Simulation summary

r²SCAN run on SrCaAg2Au2Si4 (C222), using the SrCaAg2Cu2Si4 cell parameters finished: density of states within about 0.2 eV of the Fermi level = 0.249 states/eV per atom
PBEsol run on Ti6PdSn2 (P-62m) finished: density of states within about 0.2 eV of the Fermi level = 0.965 states/eV per atom, shear modulus (Hill average) = 53.71 GPa, Young's modulus (Hill average) = 141.5 GPa, elastic constant C11 = 199.8 GPa, elastic constant C12 = 107.0 GPa, elastic constant C13 = 101.1 GPa
LAK run on CaMgSb (I4/mmm) finished: density of states within about 0.2 eV of the Fermi level = 0.196 states/eV per atom
BEEF-vdW run on NbNi6Sn (P4/mmm) finished: density of states within about 0.2 eV of the Fermi level = 0.655 states/eV per atom
r²SCAN run on Pt3Cd (Pm-3m), +1.6% biaxial strain in the (001) plane finished: density of states within about 0.2 eV of the Fermi level = 0.888 states/eV per atom, mean Fermi velocity = 4.454 10⁵ m/s, energy relative to the unstrained cell = 4.277 meV/atom, mean in-plane stress, positive in tension = 2.462 GPa
GAM run on CuZr3N (Pmmm) finished: density of states within about 0.2 eV of the Fermi level = 0.735 states/eV per atom
HSE12s run on Pt3GeSi2 (C222) (remark: doubtful) finished: density of states within about 0.2 eV of the Fermi level = 0.288 states/eV per atom
HSE06 run on Ti2Ta3WC3 (P3m1) finished: density of states within about 0.2 eV of the Fermi level = 0.500 states/eV per atom
r²SCAN run on Zr2Co2Ag (Immm), using the Zr2Co2Cu cell parameters finished: density of states within about 0.2 eV of the Fermi level = 0.792 states/eV per atom
BEEF-vdW run on ScZrSnC (P-6m2) finished: density of states within about 0.2 eV of the Fermi level = 0.344 states/eV per atom
HISS run on Sc4As3S (Cmmm), -2% biaxial strain in the (001) plane finished: density of states within about 0.2 eV of the Fermi level = 0.191 states/eV per atom, energy relative to the unstrained cell = 10.87 meV/atom, mean in-plane stress, positive in tension = -4.576 GPa
PBEsol run on Mg3Cu2 (P-3m1), using the Mg3Zn2 cell parameters finished: density of states within about 0.2 eV of the Fermi level = 0.482 states/eV per atom, Drude plasma energy (mean over directions) = 7.145 eV, Drude plasma energy (in the basal plane) = 6.995 eV, Drude plasma energy (along c) = 7.436 eV, resistivity times mean free path, ρλ (mean over directions) = 8.965 10⁻¹⁶ Ω m², resistivity times mean free path, ρλ (in the basal plane) = 9.583 10⁻¹⁶ Ω m²
PBEsol run on Sr2ZnAl3 (Cm) finished: density of states within about 0.2 eV of the Fermi level = 0.437 states/eV per atom, shear modulus (Hill average) = 33.39 GPa, Young's modulus (Hill average) = 80.77 GPa, Drude plasma energy (mean over directions) = 3.267 eV, resistivity times mean free path, ρλ (mean over directions) = 23.18 10⁻¹⁶ Ω m², Poisson's ratio (Hill average) = 0.209
HSE06 run on Ta3W2Ru (Cmm2) finished: density of states within about 0.2 eV of the Fermi level = 0.554 states/eV per atom
LDA run on Ta5As2P3 (P-6m2) finished: density of states within about 0.2 eV of the Fermi level = 0.145 states/eV per atom
LDA run on SrAgNiZn (R3m), using the SrIrNiZn cell parameters finished: density of states within about 0.2 eV of the Fermi level = 0.467 states/eV per atom, mean Fermi velocity = 4.865 10⁵ m/s
rSCAN run on ZnAl2B6 (P6/mmm), using the MgAl2B6 cell parameters finished: density of states within about 0.2 eV of the Fermi level = 0.091 states/eV per atom
revTPSS run on TiPdIrAu (I-4m2) finished: density of states within about 0.2 eV of the Fermi level = 0.470 states/eV per atom, mean Fermi velocity = 4.464 10⁵ m/s
TM run on NbRu2Pt (P4/mmm) finished: density of states within about 0.2 eV of the Fermi level = 0.760 states/eV per atom, mean Fermi velocity = 4.614 10⁵ m/s
HISS run on TaAgPtPd (I-4m2), using the TaRhPtPd cell parameters finished: density of states within about 0.2 eV of the Fermi level = 0.680 states/eV per atom, mean Fermi velocity = 2.727 10⁵ m/s
BEEF-vdW run on Ir4Ni (R-3m) finished: density of states within about 0.2 eV of the Fermi level = 1.272 states/eV per atom
LDA run on MoNi5 (Cmmm), P = 8 GPa finished: density of states within about 0.2 eV of the Fermi level = 0.832 states/eV per atom
LDA run on La2SbSe (P4/mmm) finished: density of states within about 0.2 eV of the Fermi level = 0.372 states/eV per atom, mean Fermi velocity = 7.079 10⁵ m/s, shear modulus (Hill average) = 38.16 GPa, Young's modulus (Hill average) = 97.05 GPa, elastic constant C11 = 118.2 GPa, elastic constant C12 = 75.61 GPa
HSE06 run on B19 TiAu martensite, -3% equibiaxial strain in (100), other strain components zero finished: density of states within about 0.2 eV of the Fermi level = 0.499 states/eV per atom, spin polarisation near the Fermi level = -11.09 %, largest spin moment on one atom = 1.076 μB, energy relative to the unstrained cell = 36.72 meV/atom, mean in-plane stress, positive in tension = -12.59 GPa; vs lab value: unstrained TiAu (orthorhombic Pmma): ordered moment = 0.15 μB (for Ti, neutron diffraction)
SCAN run on Mg4LaAg (P4/mmm) (remark: doubtful) finished: density of states within about 0.2 eV of the Fermi level = 0.510 states/eV per atom
r²SCAN run on V5W3 (Cmmm), on the lattice of Ta5W3 finished: density of states within about 0.2 eV of the Fermi level = 1.411 states/eV per atom
HSE06 run on Y4Si3Ge (Cm) finished: density of states within about 0.2 eV of the Fermi level = 0.409 states/eV per atom
rev-vdW-DF2 run on Hf3Sn (Pm-3n) finished: density of states within about 0.2 eV of the Fermi level = 1.232 states/eV per atom, shear modulus (Hill average) = 38.48 GPa, Young's modulus (Hill average) = 104.0 GPa, elastic constant C11 = 226.6 GPa, elastic constant C12 = 61.41 GPa, elastic constant C44 = 21.78 GPa
AM05 run on Ta2WReP4 (P-6m2) finished: density of states within about 0.2 eV of the Fermi level = 0.455 states/eV per atom
HSE06 run on TaNbWMo3 (Pm) finished: density of states within about 0.2 eV of the Fermi level = 0.410 states/eV per atom
r²SCAN run on ScPtPdIn (F-43m) finished: density of states within about 0.2 eV of the Fermi level = 0.449 states/eV per atom, mean Fermi velocity = 7.090 10⁵ m/s
rev-vdW-DF2 run on PdNiGe (P4/nmm), +1.5% biaxial strain in the (110) plane finished: density of states within about 0.2 eV of the Fermi level = 0.188 states/eV per atom